Crystal  Space group  Case  Theory  Remark  Calculated Eg (direct) [eV]  experiment
α-magnesium sulfate  -  -1% biaxial strain in the (001) plane  HSE06@PBE  -  8.059  -
potassium hexafluorostannate  P3̄  -  optB88-vdW  -  4.704  -
1T-hafnium diselenide  -  -  LAK  -  1.842  smallest direct gap = 2.02 eV (1T, reflectivity)
ordered Cd₀.₅Zn₀.₅S  R3m  -  TPSS  -  1.521  -
ordered MoSe₀.₂₅Te₁.₇₅  Pm  -1.6% biaxial strain in the (001) plane  HSE06@PBE  -  1.210  -
CaMg2Bi2  P-3m1  -1.5% uniaxial strain along [0001]  LDA  -  0.594  -
rhombohedral barium titanate  R3m  -  PBE0  -  4.888  BaTiO3 (tetragonal, P4mm): smallest direct gap = 3.13 eV (single crystal, 298 K, from k^2 extrapolation, optical absorption edge)
ScCu₃Se₃  R3̄  at 15 GPa  mBJ  -  1.300  -
ScSbSeTe₂  P2₁/m  -4.5% biaxial strain in the (001) plane  GW (G0W0 from PBE)  -  1.483  -
WS2  -  sheet  HSE06@PBE  -  2.556  -
Ge₂Sb₂S₅  Cm  +2% biaxial strain in the (001) plane, other dimensions held  r²SCAN  doubtful: the cells may differ in a second way, such as a distortion that only some of them made, so their differences needn't come from the stated change  0.443  -
K4BePAs  R3m  -  RPBE+D3  -  1.213  -
ordered Sc₀.₅In₀.₅N  R3̄m  +1% biaxial strain in the (0001) plane  GW (G0W0 from PBE)  -  2.807  -
GaAl2BAs4  Pm  -  r²SCAN  -  0.701  -
ReO3-type aluminum fluoride  -  +2% biaxial strain in the (001) plane, other dimensions held  HSE06@PBE  -  10.53  unstrained AlF3 (R-3c): band gap = 11.0 eV (approximate value)
aluminum phosphate  I4̄  -2.25% biaxial strain in the (001) plane  HSE06@PBE  -  7.779  -